First-principles data

PET-MAD-S 1.6 (machine-learned potential) predicts that NaAsNF in R3m has a compression modulus of 70 GPa.

HSE03 predicts that NaFeO2 in R-3m (remark: doubtful: the run may have ended in a false, metastable or unconverged electronic or spin state) has a largest single-site spin moment (m_max) of 0.910 μB. In the lab, NaFeO2 (β, Pna21) shows an ordered moment of 4.2 μB (for Fe, 290 K).

GGA-PBE gives rutile FeF2 in P4_2/mnm (under biaxial strain of +2% in the (001) plane) (remark: doubtful: it relaxed to a cell whose proportions differ from the given one's by over 8%) an average volume per atom of 12.8 Å^3/atom. As measured, unstrained FeF2 (P42/mnm) has a volume of 12.16 Å³/atom (diffraction).

rev-vdW-DF2 predicts that WMoS2Se2 in P-6m2 has a compression modulus of 54 GPa.

GGA-PBE predicts that RhCu2Al6 in C2/m has a minimum distance from Al to its nearest neighbors of 2.499 Å and a distance from Al to its farthest first-shell neighbor of 3.063 Å.

r2SCAN meta-GGA gives Pt4Pd2GeSi2 in Immm (uniaxial [010] strain of +1.5%) an average volume per atom of 15.9 Å^3/atom.

PW91 predicts that antiperovskite Ca3SbN (uniaxial [110] strain of -1%) has a strain energy per atom of 0.916 meV/atom and a uniaxial stress σ (positive in tension) of -1.200 GPa.

GGA-PBE gives TiFe2Pd in P4mm a ΔEf of -0.23 eV/atom.

PW91 predicts that Pb2BiTaO6 in P4/mmm has a N(E) within ~0.2 eV of EF of 0.149 states/eV per atom.

PW91 predicts that Ga2AlAs3 in P3m1 has a calculated minimum direct band gap of 0.498 eV.

DFT-LDA gives rock-salt RbBr a CBM effective mass of 0.33 m0.

GGA-PBEsol predicts that BaPbHf2O6 in Cm (remark: doubtful: it relaxed to a cell whose proportions differ from the given one's by over 8%) has an average volume per atom of 14.3 Å^3/atom.